r2SCAN predicts that Y3GaTe2 (Immm) has a V/N of 28.4 Å3/atom. r2SCAN gives La4AsTe7 (P-4m2) a formation energy per atom of -1.58 eV atom⁻¹. the RPA on parting layers (on PBEsol's orbitals, with r²SCAN+rVV10's spacing and relaxation) predicts that CrOCl (Pmmn) has an exfoliation energy per unit area at the RPA level of 12.1 meV/Å². PBEsol gives CeMo2Si2C (P4/mmm) a net magnetic moment μ of 0.00 μ_B/atom. r2SCAN gives Pt6ZnIn (Fm-3m) a modulus of elasticity in shear of 73 GPa and a modulus of elasticity of 197 GPa. r²SCAN+rVV10 predicts that Ca2InCl5 (Cmcm) has a net magnetic moment μ of 0.00 μ_B/atom. r²SCAN+rVV10 gives Na3Ag3W2O6F6 (R-3) a ρ of 6.11 g/cm3, a signed distance to the hull of all other phases (positive above) of -21 meV/atom and an atomisation energy per atom of 4.83 eV atom⁻¹. r2SCAN predicts that Gd4CCl5 (C2/m) has a modulus of elasticity in shear of 22 GPa and a modulus of elasticity of 56 GPa. r²SCAN+rVV10 predicts that BiIn4Te3 (I4/mmm) has a formation energy per atom of -0.31 eV atom⁻¹. HSE06 gives GaAlTe3 (Cc) a computed band gap of 1.70 eV. r²SCAN+U with 0 eV on Mn gives Bi2Mn13Al4Si2O28 (C2/m) (element: O, u: Mn 0) an energy to create one oxygen vacancy on a crystal facet of 5.92 eV. r2SCAN predicts that Zr4Ga3Ge (Pmma) has a net magnetic moment μ of 0.00 μ_B/atom. HSEsol gives InAl31Si16Te16 (P2) a formation energy per atom of -0.19 eV atom⁻¹. r2SCAN predicts that a V_Ni (q = 0) center in NiPt3 (R-3m) (in the nickel-rich limit) has a ΔEf of 1.36 eV. r²SCAN+U gives melilite-type Ca2CoSi2O7 a V/N of 12.8 Å3/atom. Experimentally, it has a volume of 12.80 Å³/atom (diffraction). DD-r²SCANH with spin-orbit coupling predicts that wolframite-type MgMoO4 (P2/c) has an Eg^dir − Eg (DD-r2SCANH) of 0.00 eV. r²SCAN+rVV10 gives K2PbTe2 (Cmc21) a ρ of 4.72 g/cm3, a signed distance to the hull of all other phases (positive above) of 12 meV/atom and an atomisation energy per atom of 2.91 eV atom⁻¹. r2SCAN gives In2O3 (Pbcn) a formation energy per atom of -1.81 eV atom⁻¹. Experiment gives In2O3 (Ia-3) a formation enthalpy of -221.5 kcal/mol (298 K). PBEsol gives L12 NbZn3 (Pm-3m) a net magnetic moment μ of 0.00 μ_B/atom. r²SCAN+rVV10 predicts that PbLa4Se3 (I4/mmm) has a V/N of 30.2 Å3/atom. r2SCAN predicts that the (210) surface plane of XA-type Fe2CoSi has a surface energy per unit area of 2.51 J/m². RPBE predicts that the (011) surface plane of TiSnSb (Fddd) has an Ead of H using RPBE of 0.08 eV. DD-r²SCANH with spin-orbit coupling gives orthorhombic InS a computed band gap of 2.01 eV. In experiments on InS (Pnnm), the band gap is 2.07 eV (β, orthorhombic, indirect). LDA predicts that ZrNb5C6 (C2/m) has a formation energy per atom of -0.69 eV atom⁻¹. r2SCAN predicts that IrPdB (Fdd2) has a ρ of 13.82 g/cm3, a signed distance to the hull of all other phases (positive above) of -52 meV/atom, an atomisation energy per atom of 6.09 eV atom⁻¹ and a total density of states (TDOS) at EF of 0.41 per eV per atom. HSE06 predicts that Na3CuCl4 (Pmn21) has a computed band gap of 3.67 eV. RPBE gives the (11-2) surface plane of Hf4CuSi4 (C2/m) a RPBE molecular adsorption energy of N2 of -0.37 eV. r2SCAN gives Zr3Cu4Si2 (P-62m) an elongation of the equilibrium morphology of 1.08, an equilibrium morphology flatness of 1, a fractional area of the dominant set of symmetry-equivalent faces on the Wulff polyhedron of 47 %, a mean specific surface energy of the Wulff polyhedron of 2.02 J/m², an energy of formation of a 5 nm nanocrystal of -0.320 eV atom⁻¹ and a sphericity of the Wulff shape of 0.96. r2SCAN predicts that Th2CoC (Cmcm) has a ρ of 11.24 g/cm3, a signed distance to the hull of all other phases (positive above) of 9 meV/atom, an atomisation energy per atom of 6.35 eV atom⁻¹ and a total density of states (TDOS) at EF of 0.58 per eV per atom. r²SCAN+U gives Sr7Cu8PdO16 (C2/m) a ρ of 5.94 g/cm3 and a signed distance to the hull of all other phases (positive above) of 86 meV/atom. a search for hops corrected in HSE06 (with a learned potential, which alone relaxed some or all structures) predicts that SrZnO2 (Pnma) has an Em (H_i, lowest-barrier path, HSE06) of 0.436 eV. r2SCAN predicts that a Si_i center in Zr3Ta2C5 (R-3m) has a Si binding energy (one added atom) of -5.35 eV, an effective volume of one added silicon atom of 18.0 Å^3 and a change in total cell magnetisation on addition of one silicon atom of 0.00 μ_B.